Calculated properties

Compound	Symmetry	System	Functional	Remark	Result	measured
MgRhSb	F-43m	substitutional indium on the magnesium site, 1 in every 8 substituted	GGA-PBEsol	-	DOS within ~0.4 eV of E_F 0.573 states/eV per atom	-
GaPt2Sc2	-	(100)-oriented film, ca. 8 Å thick, in the ordered crystal's own setting	optPBE-vdW	-	E_vac − E_F 4.35 eV	-
Mo4Nb3W	P4/mmm	neutral niobium vacancy (site 1 of 2), supercell size: 32 atoms	HSE06 hybrid DFT	-	DOS within ~0.4 eV of E_F 0.547 states/eV per atom	-
Hf2S5Te3Zr2	Pm	free-standing 2D crystal, N = 2 layers	rVV10	-	cleavage energy 0.38 J/m²	-
Ba2H3I	P-3m1	(11-20) face, d_slab = 4.4 Å	HSE06 hybrid DFT	-	calculated min. direct gap 3.993 eV	-
Au8SnZn2	C2/m	-	GGA-PBEsol	-	DOS within ~0.4 eV of E_F 0.268 states/eV per atom	-
F4HgNa2	C2/m	(010) face, d_slab = 6.8 Å	GGA-PBEsol	-	ionization potential 6.60 eV	-
Cd4SeSTe2	Pm	-	MACE-MPA-0 (machine-learned potential)	-	S-wave velocity of the polycrystalline material 1.586 km s⁻¹; θ_D from elastic constants 166.4 K	-
scheelite-type uranium(IV) silicate	-	-	MVS	doubtful	DOS within ~0.4 eV of E_F 0.346 states/eV per atom; spin polarization near E_F 100 %	-
Co4NiPd	P3m1	-	r2SCAN meta-GGA	-	mean atomic volume 11.5 Å³ per atom	-
Ba3Mg2	P4/mmm	(101) face, d_slab = 8.4 Å	DFT-LDA	-	DOS within ~0.2 eV of E_F 1.082 states/eV per atom	-
Sc2Zr2BiAs	I4mm	neutral Bi vacancy, 30-atom cell	mBEEF	-	DOS within ~0.4 eV of E_F 0.936 states/eV per atom	-
CoCr3Nb2	R-3m	-	r2SCAN meta-GGA	-	DOS within ~0.4 eV of E_F 1.304 states/eV per atom	-
CdSn2I6	C2/m	sheet, 1 layer	rVV10	-	calculated min. direct gap 2.055 eV	-
Mo5Ta2	R-3m	-	r2SCAN meta-GGA	-	DOS within ~0.2 eV of E_F 0.418 states/eV per atom	-
AlBiTe3	P2_1/m	(001) face, d_slab = 21.4 Å	GGA-PBEsol	-	E_vac − E_F 4.12 eV	-
AuCoIr2La6	R3	substitutional lithium on the gold site, 1 in every 4 substituted	optB88-vdW	-	DOS within ~0.4 eV of E_F 0.834 states/eV per atom	-
Au4Ga3La	P4/mmm	neutral gallium-on-gold antisite defect, supercell size: 32 atoms	r2SCAN meta-GGA	-	mean outward NN displacement Δr around the defect 0.019 Å; largest displacement magnitude among host-lattice atoms 0.093 Å	-
Ni2Si2Y3	Immm	(010) face, d_slab = 4.1 Å	DFT-LDA	doubtful: it includes the strain energy of another functional's geometry	surface energy σ 1.61 J/m²	-
Ba2HfTe4	P2_1/m	neutral hafnium vacancy, supercell size: 28 atoms	HISS	-	calculated widest band gap in the vicinity of the Fermi level 1.313 eV; total spin magnetic moment of the cell 2 Bohr magnetons; maximum local spin moment 0.763 Bohr magnetons	-
CHfZr	P3m1	-	DFT-LDA	-	DOS within ~0.2 eV of E_F 0.697 states/eV per atom; average electron speed at the Fermi level 2.972 10⁵ m/s	-
AlRu6Ti5	Immm	neutral titanium-on-ruthenium antisite defect (next to 2 Al and 6 Ti), 24-site supercell, all Δμ = 0 relative to the elemental phases	MACE-MPA-0 (machine-learned potential)	-	formation energy 1.72 eV	-
InNi5Te	P4/mmm	neutral interstitial hydrogen atom, 28-site supercell, all Δμ = 0 relative to the elemental phases	GGA-PBEsol	-	formation energy -0.13 eV	-
half-Heusler NiMnSb	F-43m	-	DFT-LDA	-	mean atomic volume 16.0 Å³ per atom	volume = 17.16 Å³/atom (diffraction)